Within HSE06, I3 Ni1 (P321) (remark: doubtful: it includes the strain energy of another functional's geometry) is found to have a heat of formation of -0.18 eV per atom.

A neutral N vacancy defect in As4 Ga4 In1 N1 (R3m) (simulation box of 40 atoms) was studied in HSE06 (remark: doubtful), where its total spin moment per cell equals 0.250 μ_B and its maximum atom-resolved spin moment equals 0.009 μ_B.

the Be1 S3 Zn2 (010) surface (Imm2) (21.9 Å thin film) was studied in GGA-PBEsol, where its CBM depth below vacuum equals 3.18 eV.

Within GGA-PBEsol, Hg1 I1 Sb1 Te1 (Cm) is found to have a calculated electronic band gap of 0.62 eV.

A neutral Br vacancy defect (14-fold site) in ordered Cs₀.₆Li₀.₄Br (Imm2) (simulation box of 30 atoms) was studied in r²SCAN, where its total spin moment per cell equals 1 μ_B and its maximum atom-resolved spin moment equals 0.047 μ_B.

Experiment gives InAs0.5Sb0.5 (alloy, zinc blende, F-43m) a band gap of 0.11 eV (film, 5 K, magneto-infrared transmission). the ordered InAs₀.₅Sb₀.₅ (110) surface (I-42d) (8.9 Å thin film) was studied in LDA, where its calculated electronic band gap equals 0.67 eV.

the Mg1 O5 Si2 (001) surface (Cmcm) (9.6 Å thin film) was studied in HSE12s, where its calculated minimum direct band gap equals 5.606 eV.

the Br1 Cl1 Pb1 (110) surface (Pnma) (5.9 Å thin film) was studied in rev-vdW-DF2, where its CBM depth below vacuum equals 3.42 eV.

Within HSE06, C₈N₄H₂₄BrCl (P2₁) (remark: doubtful: it includes the strain energy of another functional's geometry) is found to have a C₄N₂H₁₂Br–C₄N₂H₁₂Cl mixing energy (P21/c endmembers as reference) of 0.230 meV per atom.

Within HSE06, the Na2 Se4 Si1 Zn1 (100) surface (I-4) (6.7 Å thin film) is found to have a calculated electronic band gap of 3.16 eV.

Ti-site vanadium in a sheet of I2 S2 Ti1 (1/8 substitution) was studied in r²SCAN, where its VBM depth below vacuum equals 6.10 eV.

Neutral H in an interstitial position in Bi1 F6 Hg1 Na1 (P3) (simulation box of 27 atoms) was studied in GGA-PBEsol, where its total spin moment per cell equals 1 μ_B and its maximum atom-resolved spin moment equals 0.282 μ_B.